Computed values

* SnMgO2 (#11): GGA-PBEsol hole effective mass mh* harmonically averaged over directions 1.170 m₀
* tin diselenide, freestanding sheet, lattice parameters set to SnS2 values: GGA-PBEsol ionisation energy 5.49 eV
* Au5HBr4 (#139): r²SCAN (remark: doubtful: it includes the strain energy of another functional's geometry) formation energy per atom -0.04 eV/atom
* CaVCl5 (#15): GGA-PBE magnetic moment 0.29 Bohr magnetons per atom
* chromium nitride (#139), ε_biax = +2.4% in the (001) plane, all other strains zero: GGA-PBE calculated bandgap energy 0.00 eV
* In3Al4P3As4 (#160), -1.6% [0001] uniaxial strain: GGA-PBEsol average volume per atom 23.7 Å^3/atom
* PbVCSn (#156): PET-OMat-S (machine-learned potential) modulus of rigidity (Hill average) 28.21 GPa, Young's modulus (Voigt–Reuss–Hill average) 73.69 GPa, elastic modulus C11 105.0 GPa, elastic modulus C12 42.09 GPa, elastic modulus C13 38.60 GPa, elastic modulus C33 122.7 GPa
* CaMgOS (#6), ordered, space group Pm, 67% unlike pairs: BLYP (remark: doubtful: the cells may differ in a second way, such as a distortion that only some of them made, so their differences needn't come from the stated change) energy difference ΔE with respect to the R3m ordered configuration -39.10 meV/atom
* calcium zirconate (#156), (0001) in-plane biaxial strain of -1%: GGA-PBE average volume per atom 12.7 Å^3/atom; vs observed: unstrained CaZrO3 (Pm-3m): volume 12.99 Å³/atom (diffraction)
* Al3P2As (#156): GFN1-xTB (tight binding) lowest zone-center optical phonon frequency (negative if imaginary) 60.49 1/cm
* MnCoNi6 (#123): GGA-PBE average volume per atom 11.2 Å^3/atom
* BiSbS3, freestanding sheet: LDA ionisation energy 6.22 eV